Calculations on triclinic CuFeIBr₃ (space group P1) with r2SCAN+U+rVV10 yield a volume of 29.8 Å³/atom.
Calculations on NaCrNpO6 (space group C2/c) with DFT-r2SCAN yield a volume of 13.3 Å³/atom.
With r2SCAN+rVV10, we obtain for monoclinic CsBiGeS₄ (space group P2₁/c) a volume of 28.3 Å³/atom. In the lab, CsBiGeS4 (P21/c) shows a volume of 28.72 Å³/atom (153 K, diffraction).
Calculations on tetragonal MnZrSnO₆ (space group P4₂nm) with r2SCAN+U yield a volume of 11.4 Å³/atom.
With r2SCAN+rVV10, we obtain for monoclinic C₁₂N₂Br₂F₈ (space group P2₁/c) a volume of 13.0 Å³/atom. As measured, it has a volume of 13.56 Å³/atom (100 K, diffraction).
With DFT-r2SCAN, we obtain for Mn2Ni9Zn (space group P4/mmm) a volume of 11.1 Å³/atom.
Calculations on orthorhombic Sr₃Bi₄ (space group Cmcm) with r2SCAN+rVV10 yield a volume of 35.5 Å³/atom.
Calculations on orthorhombic Cs₃HgSn₄ (space group Pmmn) with DFT-r2SCAN yield a volume of 44.4 Å³/atom.
Calculations on monoclinic Cs₂CeSm₂S₆ (space group C2/m) with r2SCAN+rVV10 yield a volume of 32.2 Å³/atom.
With DFT-r2SCAN, we obtain for orthorhombic Ti₆MoCo₅ (space group Immm) a volume of 13.7 Å³/atom.
With r2SCAN+rVV10, we obtain for CrUSe4 (space group P2/m) a volume of 26.0 Å³/atom.
With DFT-r2SCAN, we obtain for orthorhombic Zr₄PdC₂ (space group Cmcm) a volume of 16.4 Å³/atom.
Calculations on orthorhombic Sc₆MnZn₅ (space group Immm) with DFT-r2SCAN yield a volume of 18.7 Å³/atom.
Calculations on La3Pd4Sn6 (space group Pnma) with DFT-r2SCAN yield a volume of 24.0 Å³/atom.
Calculations on monoclinic La₂PtZn (space group P2₁/m) with DFT-r2SCAN yield a volume of 26.4 Å³/atom.
With DFT-r2SCAN, we obtain for DyMnSn2 (space group Pbam) a volume of 23.0 Å³/atom.